{"compound": "orthorhombic C₄H₁₀N₂O₄", "space_group": "P2₁2₁2₁", "system": "at 4 gigapascals", "method": "rVV10", "volume [Å³/atom]": 7.1, "measured": "C4H10N2O4 (P212121) at ambient pressure: volume = 8.11 Å³/atom (diffraction)"}
{"compound": "B20 cobalt monogermanide", "system": "(001) biaxial strain, ε = -3.6%", "method": "PET-OMat-S (machine-learned potential)", "volume [Å³/atom]": 12.1}
{"compound": "tetragonal Ca₂HfO₄", "space_group": "I4/mmm", "method": "DFT (LDA)", "volume [Å³/atom]": 13.6}
{"compound": "cubic Co₂MnSn", "space_group": "Fm3̄m", "system": "+2% [110] uniaxial strain", "method": "DFT-r2SCAN", "volume [Å³/atom]": 13.3, "measured": "unstrained Co2MnSn (Fm-3m): volume = 13.57 Å³/atom (diffraction)"}
{"compound": "monoclinic Ag₂Cu₂Pd₃", "space_group": "C2/m", "method": "PET-OMat-S (machine-learned potential)", "volume [Å³/atom]": 15.0}
{"compound": "monoclinic As₂Be₄PRb", "space_group": "C2/m", "method": "DFT-PBEsol", "volume [Å³/atom]": 16.8}
{"compound": "CdGePAs", "space_group": "Cc", "method": "DFT-HSE06", "volume [Å³/atom]": 23.8}
{"compound": "rhombohedral InLaS₂", "space_group": "R3̄m", "system": "(0001) biaxial strain, ε = +3%", "method": "DFT-HSE06", "volume [Å³/atom]": 30.0}
{"compound": "trigonal CGe₃Si₃Ta", "space_group": "P3m1", "method": "PET-OMAD-S (machine-learned potential)", "volume [Å³/atom]": 18.5}
{"compound": "monoclinic CoCuTiW", "space_group": "Pm", "method": "SevenNet-0 (machine-learned potential)", "remark": "doubtful: it relaxed to a cell whose proportions differ from the given one's by over 8%", "volume [Å³/atom]": 13.6}
{"compound": "Cu2ZnGeSTe3", "space_group": "Cm", "system": "-1.2% biaxial strain in the (001) plane", "method": "MACE-MPA-0 (machine-learned potential)", "volume [Å³/atom]": 25.6}
{"compound": "IrAlO4", "space_group": "I41md", "method": "MACE-MPA-0 (machine-learned potential)", "volume [Å³/atom]": 10.1}
{"compound": "orthorhombic Al₂InN₆Sc₃", "space_group": "Amm2", "method": "PET-MAD-S 1.6 (machine-learned potential)", "volume [Å³/atom]": 10.6}
{"compound": "triclinic CuF₆Pt", "space_group": "P1̄", "method": "DFT-r2SCAN", "volume [Å³/atom]": 12.1, "measured": "volume = 12.28 Å³/atom (diffraction)"}
{"compound": "HgTe", "space_group": "F-43m", "system": "-3% biaxial strain in the (110) plane", "method": "B1WC", "volume [Å³/atom]": 33.0, "measured": "unstrained HgTe (F-43m): volume = 34.01 Å³/atom (diffraction)"}
{"compound": "orthorhombic tricarbon dioxide", "space_group": "Cmce", "method": "r²SCAN+D3(BJ)", "volume [Å³/atom]": 14.3}
{"compound": "orthorhombic HfSi₄Ti₃", "space_group": "Pmmm", "system": "-1% [100] uniaxial strain", "method": "DFT-r2SCAN", "volume [Å³/atom]": 15.1}
{"compound": "tetragonal Pd₈Zr", "space_group": "I4/mmm", "method": "DFT-PBEsol", "volume [Å³/atom]": 15.0}
{"compound": "trigonal silver selenogallate", "space_group": "P3m1", "method": "PET-MAD-S 1.6 (machine-learned potential)", "volume [Å³/atom]": 21.8, "measured": "AgGaSe2 (I-42d): volume = 24.42 Å³/atom (diffraction)"}
{"compound": "hexagonal trifluorosilane", "space_group": "P6₃", "system": "at 2 gigapascals", "method": "PET-OMat-S+D3(BJ) (machine-learned potential)", "volume [Å³/atom]": 12.7}
{"compound": "tetragonal Au₂GaTi", "space_group": "P4/mmm", "method": "SevenNet-l3i5 (machine-learned potential)", "remark": "doubtful: it relaxed to a cell whose proportions differ from the given one's by over 8%", "volume [Å³/atom]": 17.4}
{"compound": "tetragonal IrPt₁₂Rh₂", "space_group": "I4/m", "system": "at 20 gigapascals", "method": "DFT-PBEsol", "volume [Å³/atom]": 13.9}
{"compound": "orthorhombic Al₃As₂B₅N₆", "space_group": "Pmm2", "method": "r²SCAN+D3(BJ)", "volume [Å³/atom]": 13.0}
{"compound": "zircon-type lutetium vanadate", "space_group": "I4₁/amd", "system": "(001) biaxial strain, ε = -3%", "method": "DFT-r2SCAN", "volume [Å³/atom]": 12.3, "measured": "unstrained LuVO4 (I41/amd): volume = 12.80 Å³/atom (298 K, diffraction)"}